Simulation summary

With HSE06 hybrid DFT, we obtain for ZnBeMg4S4Se2 (#38) a theoretical E_gap of 2.22 eV.
Measurements on bulk Co (P63/mmc) find a band gap of 0 eV (a metal, no gap). Calculations on the (0001) surface plane of Co (cobalt) (#191) (10.4 Å thick film) with HISS yield a theoretical E_gap of 0.00 eV.